Calculated properties

CaPtAlSi$_2$ (I4mm, tetragonal) by DFT (r2SCAN) => cell volume per atom 18.4 Å^3/atom
KTlZn2F6 (Fm-3m) by a hybrid's calculation of manganese's light (HSE06 ΔSCF on r2SCAN+U's structure, scaled to measurement) => emission energy E$_{em}$ of Mn²⁺ 2.20 eV
ScNbO4 (P-1) by DFT (r2SCAN) => magnetic moment per atom 0.00 μB/atom
ZrRhGa (Pnma, orthorhombic) by DFT (PBEsol) => density 8.77 g/cc, DOS(E$_F$) 0.52 per eV per atom
Na$_3$DyCl$_6$ (P2$_1$/c, monoclinic) by r2SCAN+rVV10 => enthalpy of formation -2.37 eV/atom
ZrIr (Pm-3m), (111) surface by DFT (r2SCAN) => work function φ 3.25 eV
RbTa2PSe2 (P63/mmc) by r2SCAN+rVV10 => density 8.62 g/cc, cohesive energy per atom 5.43 eV/atom, DOS(E$_F$) 0.12 per eV per atom
silicon (111) surface strained by +1.5% with CH$_3$ groups on two thirds of its sites and iodine on the rest by DFT (PBEsol) => reaction energy for surface grafting -0.0346 eV per site
LiCl (P6$_3$mc, hexagonal) by DFT (r2SCAN) => cell volume per atom 20.5 Å^3/atom [experiment: LiCl (Fm-3m): volume 17.00 Å³/atom (diffraction)]
KIr$_2$P$_2$ (I4/mmm, tetragonal) by r2SCAN+rVV10 => enthalpy of formation -0.71 eV/atom
NbICl (F-43m), (100) surface by HSE06, with the vacuum from r2SCAN+rVV10 => E$_{vac}$ − E$_{VBM}$ (HSE06) 4.68 eV, EA (HSE06, most stable surface) 2.48 eV
BaBi$_2$O$_6$ (P$\bar{3}$1m, trigonal) by optB86b-vdW => enthalpy of formation -1.49 eV/atom
huntite-type GdAl$_3$(BO$_3$)$_4$, interstitial H by DFT (r2SCAN) => ΔV on adding one H atom 2.2 Å3, net spin moment change of the simulation cell after inserting one hydrogen atom -1 Bohr magnetons
alpha-Al$_2$O$_3$ by DFT (r2SCAN) => bulk modulus B$_0$ 256 GPa [experiment: bulk modulus 253.5 GPa (295 K, Voigt-Reuss-Hill average of measured elastic constants)]
TaC (B1) at C richness 0.8 by VASP (PBEsol) => {100} facet fraction 100 %, spread in work function 22 meV
RaRh$_2$ (P4$_3$32, cubic), (1 1 0) facet by DFT (r2SCAN) => surface energy γ 0.94 J m-2
MnFeCo4Ge2 (P4/mmm) by DFT (r2SCAN) => enthalpy of formation -0.26 eV/atom
BaIr$_2$Ga$_2$ (I4/mmm, tetragonal) by DFT (r2SCAN) => enthalpy of formation -0.58 eV/atom
Cu film deposited at 0.5 ML/s on the Pd(100) substrate held at 380 K by VASP (PBE) => step-down diffusion barrier 0.515 eV, log₁₀(N$_{isl}$/cm⁻²) 12.97, exposed seed area fraction after 1 ML of deposition 1.13 %, fraction of atoms intermixed into the seed by exchange 0.1 %
TlTaF$_6$ (R$\bar{3}$, rhombohedral) by DFT (r2SCAN) => density 6.37 g/cc, energy above the convex hull of competing phases -50 meV atom⁻¹, cohesive energy per atom 5.12 eV/atom
EuCu$_2$Te$_2$ (P$\bar{3}$m1, trigonal) by r2SCAN+rVV10 (remark: the magnetic order is undecided) => highest magnetic moment on any atom 6.89 Bohr magnetons, J$_s$ 0.67 T, magnetic energy difference ΔE = E$_{other}$ − E$_{FM}$ (lowest-energy other order) 1 meV per magnetic atom
SnSe with Tl impurities at 10^17 cm⁻³, grown at 360 °C under conditions corresponding to 1 on a scale from anion-poor (0) to anion-rich (1) by our DFT code (r2SCAN) => log₁₀(p/cm⁻³) 19.60, log10 dopant solubility [cm^-3] 20.46, dopant supersaturation -0.632 eV
SnS doped to 10^20.1 cm⁻³ with sodium, grown at 400 °C in 10^−2.5 bar of hydrogen with the anion chemical potential a fraction 1 of the way from the anion-poor to the anion-rich limit, and subsequently annealed at 275 °C by VASP (PBEsol) (remark: hydrogen from H2 or its compound with the anion, whichever gives it the lower chemical potential) => log₁₀(p/cm⁻³) 20.10, log10(compensating charge concentration [cm^-3]) 13.31, dopant supersaturation -0.0819 eV
NaLiMoO$_4$ (Pnma, orthorhombic) by DFT (r2SCAN) => cell volume per atom 13.7 Å^3/atom